DFT results

Formula  Symmetry  System  Theory  Remark  Result  measured
monoclinic Cd2 Hg1 S5 Zn2  Cm  (010) face, film thickness 7.9 Å  HSE06 hybrid DFT  -  calculated smallest direct gap 2.597 eV  -
tetragonal Ca1 Ge4 In2 Ir4  I-42m  -  HSE06 hybrid DFT  -  calculated smallest direct gap 0.915 eV  -
tetragonal As1 Ga1 In2 Sb2  I-4m2  (100) face, film thickness 4.4 Å  HSE06 hybrid DFT  -  calculated smallest direct gap 1.434 eV  -
CsAgCl2  Cmcm  -  HSE06 hybrid DFT  -  calculated smallest direct gap 4.057 eV  -
cubic As1 Ba1 Cu1  P213  -  AM05  -  calculated smallest direct gap 1.130 eV  -
rhombohedral Cd1 S2 Se1 Zn2  R3m  (11-20) face, film thickness 7.9 Å  r2SCAN meta-GGA  -  calculated smallest direct gap 2.436 eV  -
monoclinic Mo1 S4 Te2 W2  Cm  atomically thin sheet, layer count 2  HSE12s  -  calculated smallest direct gap 0.868 eV  -
monoclinic Ga2 In2 Se5 Te1  Cm  -  HISS  -  calculated smallest direct gap 1.195 eV  -
SrCaSb  I4/mmm  (100) surface, 4.8 Å film  HSE06 hybrid DFT  -  calculated smallest direct gap 0.765 eV  -
KCuH2  C2/m  (110) surface, 4.2 Å film  GW (G0W0 from PBEsol)  -  calculated smallest direct gap 4.273 eV  -
monoclinic Hf1 Se1 Te1  Pm  atomically thin sheet, layer count 2  HSE06+D3(BJ)  doubtful  calculated smallest direct gap 0.358 eV  -
InAl2N3  Cc  (010) surface, 4.9 Å film  GW (G0W0 from r2SCAN)  -  calculated smallest direct gap 2.759 eV  -
monoclinic As3 Ga1 In3 N1  Cm  (010) face, film thickness 4.0 Å  HSE06 hybrid DFT  -  calculated smallest direct gap 2.500 eV  -
MgBi2Te4  R-3m  sheet, 2 layers  HSE06+D3  -  calculated smallest direct gap 1.346 eV; hole effective mass (harmonic mean over directions) 5.194 m0  -
La2PbI2  R-3m  sheet, 1 layer  r2SCAN+rVV10+SOC  -  calculated smallest direct gap 0.520 eV  -
KScSe2  R-3m  -  DFT (PBEsol)  -  calculated smallest direct gap 1.945 eV  -
Ga2AlAs3  C2  (100) surface, 12.0 Å film  HSE06 hybrid DFT  -  calculated smallest direct gap 1.622 eV  -
rhombohedral gallium(II) telluride (GaTe)  R-3m  atomically thin sheet, layer count 3  HSE06+D3  -  calculated smallest direct gap 1.667 eV  GaTe (P63/mmc): smallest direct gap = 1.45 eV (film, optical transmission)
rhombohedral cobalt trichloride (CoCl3)  R-3  -  HSE06 hybrid DFT  -  calculated smallest direct gap 3.464 eV; hole effective mass (harmonic mean over directions) 1.342 m0  -
monoclinic Bi1 S1 Te1  C2/m  (001) face, film thickness 22.5 Å  vdW-DF3-opt2  doubtful: the gap is so narrow that the bands may be crossed or inverted  calculated smallest direct gap 0.052 eV  -
tetragonal Al2 Sr1 Te4  I422  (100) face, film thickness 16.4 Å  HSE06 hybrid DFT  -  calculated smallest direct gap 2.500 eV  -
TlSe-type thallium indium telluride  I4/mcm  (101) face, film thickness 10.8 Å  DFT (PBEsol)  -  calculated smallest direct gap 0.897 eV  -
monoclinic Hf2 Se4 Te2 Ti1  C2/m  atomically thin sheet, 1L  HISS  doubtful  calculated smallest direct gap 0.335 eV  -
orthorhombic gallium orthotantalate (GaTaO4)  Pbcn  (010) face, film thickness 11.6 Å  r2SCAN meta-GGA  -  calculated smallest direct gap 3.784 eV  -